Computed values

Q: What does r²SCAN+rVV10 give for monoclinic GeBrF₅ [C2/c]?
A: The calculated band-gap energy is 2.90 eV.

Q: What does r²SCAN+rVV10 give for Li2CeBr2Cl4 [C2/m] (no spin)?
A: The theoretical density is 3.42 g/cm^3 and the E_coh per atom is 3.80 eV atom⁻¹.

Q: What does HSE06 give for rhombohedral Ba₂TaSbO₆ [R3]?
A: The calculated band-gap energy is 3.44 eV.

Q: What does r2SCAN give for rhombohedral copper disulphide (CuS₂) [R3̄m]?
A: The V/N is 17.2 Å^3/atom.
Experimentally, CuS2 (P21) has a volume of 15.46 Å³/atom (293 K, diffraction).

Task: estimate the r²SCAN+rVV10 with independent particles and HSE06's gap result for tetragonal InSn₂Cl₅ [I4/mcm].
Answer: high-frequency dielectric constant ε_∞ in the independent-particle approximation 5.03, Abbe number 13.5, spread in the absorption edge across light polarizations 0.09 eV and absorption coefficient at 589 nm 0.00 per μm

Task: estimate the r2SCAN result for calcite-type indium orthoborate (remark: without LO-TO splitting).
Answer: ω_max(Γ) 1239 cm^-1

Q: What does r2SCAN give for tetragonal lanthanum oxide iodide (LaOI) [P4/nmm]?
A: The clamped-ion dielectric permittivity ε(∞) is 4.28, the wavenumber of the softest optical phonon is 56 cm^-1 and the maximum vibrational wavenumber is 519 cm^-1.

Q: What does r2SCAN give for DyPdBi [F-43m]?
A: The V/N is 24.7 Å^3/atom.